At the WC level, tetragonal perovskite strontium hafnate shows a calculated smallest valence-to-conduction band gap at the same k-point of 4.094 eV. As measured, SrHfO3 (Pnma) has a band gap of 6.1 eV (film, spectroscopic ellipsometry).
According to GFN1-xTB (tight binding), zirconium tungsten sulfide (ZrW3S8) [Pmm2, orthorhombic] (remark: doubtful: it relaxed to a cell whose proportions differ from the given one's by over 8%) has a compression modulus of 59 GPa.
According to DFT-PBE, a sheet of ScSbS3 has a ΔEf of -1.04 eV per atom.
At the MACE-MPA-0 (machine-learned potential) level, rubidium potassium selenide (RbKSe3) [Cmc21, orthorhombic] shows a G_VRH of 6.48 GPa, a modulus of elasticity (Hill average) of 16.77 GPa, a VRH Poisson's ratio of 0.295, a longitudinal acoustic velocity (polycrystalline average) of 2.540 km s⁻¹, a transverse sound velocity vt of the polycrystalline aggregate of 1.369 km s⁻¹ and a Debye temperature ΘD from the average sound velocity of 139.4 K.